PBEsol run on SrIn2Ag (P4/mmm) (remark: without LO-TO splitting) finished: highest-frequency Γ mode without LO–TO splitting = 136 1/cm
LDA run on SnS (P63mc), on the lattice of PbS (remark: without LO-TO splitting) finished: highest-frequency Γ mode without LO–TO splitting = 245 1/cm
PBEsol run on tetragonal ScInN2 (P4/mmm, no. 123) (remark: without LO-TO splitting) finished: highest-frequency Γ mode without LO–TO splitting = 508 1/cm
LDA run on orthorhombic SiGe (Amm2, no. 38) (remark: without LO-TO splitting) finished: highest-frequency Γ mode without LO–TO splitting = 480 1/cm; vs experimental value: Si0.5Ge0.5 (diamond-type random alloy, Fd-3m): highest zone-centre phonon = 490 cm⁻¹ (film, 300 K, Raman scattering)
SevenNet-l3i5 (machine-learned potential) run on hexagonal SrAuBi (P63/mmc, no. 194), -0.5% equibiaxial strain in (10-10) (remark: without LO-TO splitting) finished: highest-frequency Γ mode without LO–TO splitting = 91 1/cm
LDA run on orthorhombic Ga2AlPAs2 (Imm2, no. 44) (remark: without LO-TO splitting) finished: highest-frequency Γ mode without LO–TO splitting = 426 1/cm
PET-OMat-S (machine-learned potential) run on orthorhombic NbPt2Ta3 (Pmc21, no. 26) (remark: without LO-TO splitting) finished: highest-frequency Γ mode without LO–TO splitting = 230 1/cm
r2SCAN run on ScN (P63mc), on the lattice of InN (remark: without LO-TO splitting) finished: highest-frequency Γ mode without LO–TO splitting = 537 1/cm; vs experimental value: ScN (Fm-3m): highest zone-centre phonon = 340.7 cm⁻¹ (film, spectroscopic ellipsometry)
PBEsol run on orthorhombic Mg3PAs (Pmm2, no. 25), +3% equibiaxial strain in (010) (remark: without LO-TO splitting) finished: highest-frequency Γ mode without LO–TO splitting = 347 1/cm
MACE-MPA-0 (machine-learned potential) run on TaInPCl, 2D sheet (remark: without LO-TO splitting) finished: highest-frequency Γ mode without LO–TO splitting = 292 1/cm
PET-OMAD-S (machine-learned potential) run on CdCu4S5 (R3m) (remark: without LO-TO splitting) finished: highest-frequency Γ mode without LO–TO splitting = 327 1/cm
LDA run on cubic LiHgP (F-43m, no. 216) (remark: doubtful: the k-mesh, or the interpolation on it, may be too coarse; without LO-TO splitting) finished: highest-frequency Γ mode without LO–TO splitting = 270 1/cm
PBE run on tetragonal In2PAs (P-4m2, no. 115), pressurized to 4 GPa (remark: without LO-TO splitting) finished: highest-frequency Γ mode without LO–TO splitting = 310 1/cm
LDA run on BiSbTe3, 2D sheet, +4.5% in-plane biaxial strain (remark: without LO-TO splitting) finished: highest-frequency Γ mode without LO–TO splitting = 153 1/cm
PBE+D3 run on rhombohedral In2GaAlSe6 (R3, no. 146) (remark: without LO-TO splitting) finished: highest-frequency Γ mode without LO–TO splitting = 264 1/cm
r2SCAN run on tetragonal Y2PtZn (P4/mmm, no. 123) (remark: without LO-TO splitting) finished: highest-frequency Γ mode without LO–TO splitting = 188 1/cm
PBEsol run on tetragonal BaSnHf2O6 (P4/mmm, no. 123) (remark: without LO-TO splitting) finished: highest-frequency Γ mode without LO–TO splitting = 771 1/cm
rigid-ion Morse (force field) run on spinel zinc chromite, +2.4% equibiaxial strain in (001) (remark: not the ground state; without LO-TO splitting) finished: highest-frequency Γ mode without LO–TO splitting = 821 1/cm; vs experimental value: unstrained ZnCr2O4 (cubic spinel, Fd-3m): highest zone-centre phonon = 692 cm⁻¹ (single crystal, Raman scattering)
PBEsol run on trigonal Na2AgI3 (P-3m1, no. 164), +1.6% equibiaxial strain in (0001) (remark: without LO-TO splitting) finished: highest-frequency Γ mode without LO–TO splitting = 179 1/cm
PBEsol run on tetragonal CdHg3Te4 (P-4m2, no. 115) (remark: without LO-TO splitting) finished: highest-frequency Γ mode without LO–TO splitting = 145 1/cm
r2SCAN run on tetragonal Mg2ZrTiO6 (P4/mmm, no. 123) (remark: without LO-TO splitting) finished: highest-frequency Γ mode without LO–TO splitting = 876 1/cm
PBE run on wurtzite magnesium telluride (P63mc, no. 186), Cmc2₁ starting structure (remark: without LO-TO splitting) finished: highest-frequency Γ mode without LO–TO splitting = 255 1/cm
SevenNet-0 (machine-learned potential) run on TiTaCo2 (Pmm2) (remark: without LO-TO splitting) finished: highest-frequency Γ mode without LO–TO splitting = 206 1/cm
PET-OMAD-S+D3(BJ) (machine-learned potential) run on orthorhombic Sr3CaSe4 (Cmmm, no. 65), biaxially strained by -2.4% in the (001) plane, cell otherwise fixed (remark: without LO-TO splitting) finished: highest-frequency Γ mode without LO–TO splitting = 216 1/cm
SevenNet-l3i5 (machine-learned potential) run on tetrataenite (NiFe), -1% equibiaxial strain in (001) (remark: without LO-TO splitting) finished: highest-frequency Γ mode without LO–TO splitting = 232 1/cm
MACE-MPA-0 (machine-learned potential) run on trigonal Mo2Ta2CN3 (P3m1, no. 156) (remark: without LO-TO splitting) finished: highest-frequency Γ mode without LO–TO splitting = 543 1/cm
MACE-MPA-0 (machine-learned potential) run on monoclinic Nb2WVO8 (C2/m, no. 12) (remark: not the ground state; doubtful: it relaxed to a cell whose proportions differ from the given one's by over 8%; without LO-TO splitting) finished: highest-frequency Γ mode without LO–TO splitting = 605 1/cm
PBE run on ferruccite (sodium borofluoride) (Cmcm, no. 63), +2% equibiaxial strain in (001) (remark: without LO-TO splitting) finished: highest-frequency Γ mode without LO–TO splitting = 1046 1/cm
PET-OMAD-S (machine-learned potential) run on hexagonal HfTaN2 (P-6m2, no. 187), +1.5% [0001] uniaxial strain, lateral dimensions fixed (remark: without LO-TO splitting) finished: highest-frequency Γ mode without LO–TO splitting = 626 1/cm
PBE run on hafnium nitride bromide (HfNBr), 2D sheet (remark: without LO-TO splitting) finished: highest-frequency Γ mode without LO–TO splitting = 664 1/cm
PBEsol run on orthorhombic Ru2WVO8 (Cmmm, no. 65) (remark: without LO-TO splitting) finished: highest-frequency Γ mode without LO–TO splitting = 745 1/cm
PBEsol run on zinc-blende aluminium antimonide, -2.4% strain applied along the [110] axis (remark: without LO-TO splitting) finished: highest-frequency Γ mode without LO–TO splitting = 317 1/cm; vs experimental value: unstrained AlSb (F-43m): highest zone-centre phonon = 319 cm⁻¹ (infrared reststrahlen reflectivity)